Calculated properties

| formula | symmetry | system | functional | remark | result | experiment |
|---|---|---|---|---|---|---|
| weberite Na2NiCrF7 | - | biaxial ε∥ = -0.5%, (001) plane | r²SCAN | - | theoretical band gap 2.99 eV | - |
| CoNi5Ti | I4mm | - | OFR2 | doubtful: it includes the strain energy of another functional's geometry | formation energy -0.05 eV per atom | - |
| hexagonal InGaS3 | P6_1, no. 169 | under 4.5 GPa | GAM | doubtful | electron effective mass 0.27 electron masses | - |
| trigonal W2MoSe4Te2 | P3m1, no. 156 | biaxial ε∥ = +0.75%, (0001) plane | SevenNet-0+D3(BJ) (machine-learned potential) | - | volume 22.1 Å³ per atom | - |
| monoclinic NiAg2CuO4 | P2/m, no. 10 | biaxial ε∥ = -1%, (001) plane | r²SCAN | - | density of states within about 0.2 eV of the Fermi level 0.279 states/eV per atom; spin polarisation near the Fermi level 7.95 %; largest spin moment on one atom 0.870 μB; energy relative to the unstrained cell 2.258 meV/atom; mean in-plane stress, positive in tension -2.884 GPa | - |
| orthorhombic Ta3Ti2W3 | Immm, no. 71 | - | PET-OMat-S (machine-learned potential) | - | volume 17.1 Å³ per atom | - |
| gamma-magnesium hydride | Pbcn, no. 60 | uniaxial [010] strain of +1.6% | MACE-MPA-0 (machine-learned potential) | - | energy relative to the unstrained cell 0.552 meV/atom; uniaxial stress, positive in tension 1.088 GPa | - |
| tetragonal BaMg4GeSi2 | P4/mmm, no. 123 | - | GGA-PBEsol | without LO-TO splitting | highest zone-center phonon 395 cm⁻¹ | - |
| triclinic C11H20N2O3 | P1, no. 1 | - | HSE06+D3(BJ) | doubtful: it includes the strain energy of another functional's geometry | formation energy -0.34 eV per atom | - |
| monoclinic GaAl4BP6 | Cm, no. 8 | uniaxial [010] strain of +3% | HSE | - | electron effective mass 0.38 electron masses | - |
| Mn3PbGe2 | P6/mmm | - | HSE03 | - | density of states within about 0.2 eV of the Fermi level 0.536 states/eV per atom; spin polarisation near the Fermi level -15.26 %; largest spin moment on one atom 3.325 μB | - |
| monoclinic In2Cu2Hf2Se5S | Pm, no. 6 | uniaxial [100] strain of -1.5% | GGA-PBEsol | - | volume 22.6 Å³ per atom | - |
| rhombohedral C4Cl3CoO4Si | R3, no. 146 | - | r²SCAN+rVV10 | - | theoretical smallest direct gap 4.160 eV | - |
| hexagonal TiMo2TaSe8 | P-6m2, no. 187 | - | r²SCAN+rVV10 | - | volume 21.6 Å³ per atom | - |
| monoclinic Sn2Ta2O7 | C2/m, no. 12 | biaxial ε∥ = +1%, (001) plane | PET-OMat-S (machine-learned potential) | - | energy relative to the unstrained cell 1.168 meV/atom; mean in-plane stress, positive in tension 1.294 GPa | - |
| PtCu6Ge | P-6m2 | - | MS1 | - | volume 12.2 Å³ per atom | - |
| trigonal GeSnC | P-3m1, no. 164 | - | rev-vdW-DF2 | - | theoretical band gap 0.00 eV | - |
| HgTlN3O6 | R3 | - | SCAN | - | theoretical smallest direct gap 2.280 eV | - |
| Au3Bi | Pmmn | - | MACE-MPA-0 (machine-learned potential) | - | formation energy -0.01 eV per atom | - |
| OsTlBr6 | R-3m | +1.5% uniaxial strain along [11-20] | GGA-PBEsol | doubtful: the result may have an error that comes from the set-up or the analysis | electron effective mass 1.00 electron masses | - |
| orthorhombic MgFe2O3 | Immm, no. 71 | - | r²SCAN | - | magnetic moment 1.33 μB per atom | - |
| tetragonal Mg4GeTeSe4 | I4/m, no. 87 | - | PET-OMat-S (machine-learned potential) | - | bulk modulus 54 GPa | - |
| Sn3Pb3STe5 | Cm | - | r²SCAN | - | volume 33.0 Å³ per atom | - |
| orthorhombic Na2SeO4 (sodium selenate) | Cmcm, no. 63 | - | GGA-PBEsol | - | volume 14.0 Å³ per atom | Na2SeO4 (Fddd): volume 13.94 Å³/atom (diffraction) |
| orthorhombic Ti3SiC | Cmcm, no. 63 | - | r²SCAN | - | volume 13.5 Å³ per atom | - |
| trigonal CsRbMgCrH6 | P3m1, no. 156 | collinear AFM, moments changing sign from one (10-11) plane to the next | TASK | - | magnetic moment 0.00 μB per atom | - |
| orthorhombic CoAl2SO8 | Cmmm, no. 65 | - | PBEsol+SOC | - | density of states within about 0.4 eV of the Fermi level 0.245 states/eV per atom; largest spin moment on one atom 0.651 μB; largest orbital moment on one atom, in size 0.004 μB | - |
| Ta3Ni4 | I4/mmm | - | MACE-MPA-0 (machine-learned potential) | - | volume 14.0 Å³ per atom | - |
| CuO | Cmce | -0.5% uniaxial strain along [100] | r²SCAN | - | density of states within about 0.2 eV of the Fermi level 0.594 states/eV per atom; energy relative to the unstrained cell 0.192 meV/atom; uniaxial stress, positive in tension -1.411 GPa | - |
| trigonal WMo2S2Se4 | P3m1, no. 156 | - | rev-vdW-DF2 | - | volume 20.2 Å³ per atom | - |
| Sr2PbH8 | C2/m | - | OFR2 | doubtful: it includes the strain energy of another functional's geometry | formation energy -0.03 eV per atom | - |
| orthorhombic MoWTl2O8 | Immm, no. 71 | - | GGA-PBEsol | - | volume 13.2 Å³ per atom | - |